Calculated properties

Formula  Symmetry  System  Theory  Remark  Result  lab value
Ta2NbGe4Si2  C222  (001) face, 20.0 Å thick  r2SCAN  -  surface formation energy 1.94 J/m^2  -
CdNiCl4  C2/m  -  rVV10  -  mean atomic volume 22.4 A^3/atom  -
Cs2TeBr5Cl  I4mm  -  PBEsol  -  mean atomic volume 35.1 A^3/atom  -
HfTaNbC3  I4mm  -  PET-OMat-S (machine-learned potential)  -  compression modulus 275 GPa  -
D024 TiPd3  P63/mmc  (0001) face, 6.8 Å thick  PBE  -  work function Φ 4.93 eV  -
Cu2ZnSnSe4  I-42m  vanadium substituting for tin, on 1 of 4 sublattice sites  PBE  -  substitution energy -0.20 eV  -
Ta2AgAl5  P4/mmm  neutral Ag vacancy, 32-atom cell, from the pure elements  r2SCAN  -  E_f 0.66 eV  -
CaBi2  Cmcm  -  PBEsol  -  length of lattice vector a 4.723 Å; lattice constant b 16.84 Å; c lattice constant 4.507 Å; ρ_calc 8.489 g/cm3; average nearest-neighbour interatomic distance 3.252 Å; minimum distance between any two atoms 3.176 Å  a = 4.721, c = 4.619 Å (ZrSi2-type orthorhombic, 273 K, Cmcm setting, powder X-ray diffraction, on the paper's own axes)
InAl2P3  Imm2  (010) face, 17.8 Å thick  HSE06  -  electron affinity (EA) 4.31 eV  -
alpha-quartz GeO2  P3121  neutral O vacancy, 27-atom cell  PBE  -  average outward movement of the atoms coordinating the defect site -0.277 Å; displacement d_max of the most displaced host atom 0.359 Å  -
LiAgTa2O6  R32  -  PBE  -  m_e* 0.62 mₑ  -
NiAs-type MoN  P63/mmc  (10-10) surface, 5.0 Å film  PBE  doubtful: it includes the strain energy of another functional's geometry  surface formation energy 0.71 J/m^2  -
CoIrPdNi5Si8  Pm  -  GFN1-xTB (tight binding)  -  ΔE_mix vs. Pm CoPd2Ni5Si8 and Pm CoIr2Ni5Si8 -3.682 meV atom⁻¹  -
CsCl  -  (110) film, ~8 Å thick, outermost Cs replaced by Ag  r2SCAN  -  electron affinity (EA) 6.00 eV  -
Sb6SSe4Te4  -  silicon substituting for antimony (site 3 of 4) in a sheet, 5.56% Si-doped  PBEsol  -  vertical height h between the lowest and highest atoms 7.096 Å; avg. dopant–NN distance (6 neighbors) 2.679 Å; per-atom area change ΔA/A_0 -0.946 %  -
PbSb2O6  P-31m  (11-20) face, 10.8 Å thick  PBEsol  doubtful: it includes the strain energy of another functional's geometry  surface formation energy 1.02 J/m^2  -
GaP  -  (110) face, 5.8 Å thick  revPBE  -  ionisation energy 5.27 eV  ionisation energy = 5.95 eV ((110) face)
InN  -  (10-10) face, 6.2 Å thick  HSE06  -  calculated bandgap 1.32 eV  bulk InN (P63mc): band gap = 0.7 eV (photoluminescence)
TiMo  Pm-3m  zirconium substituting for titanium, on 1 of 16 sublattice sites  LDA  -  DOS near E_F (about ±0.4 eV) 1.498 states/eV per atom  -
rutile TiO2  P42/mnm  nitrogen substituting for oxygen, on 1 of 16 sublattice sites  PBE  -  substitution energy 4.94 eV  -
CsCd4As3  R-3m  (11-20) face, 9.0 Å thick  r2SCAN  -  ionisation energy 4.08 eV  -
V2AlC MAX phase  -  molybdenum substituting for vanadium, on 1 of 16 sublattice sites  rSCAN  -  DOS near E_F (about ±0.4 eV) 0.532 states/eV per atom  -
Al3InGa2N6  P1  -  PBE  -  ρ_calc 4.917 g/cm3; average nearest-neighbour interatomic distance 1.930 Å; length of lattice vector a 5.225 Å; lattice constant b 5.592 Å; c lattice constant 5.594 Å; mean separation ⟨d⟩ between gallium and its 4 closest neighbors 1.978 Å  -
Al  -  (001) face, 4.0 Å thick  PET-OMat-S (machine-learned potential)  -  surface formation energy 0.96 J/m^2  Al (fcc, Fm-3m): mean surface energy = 1.14 J/m²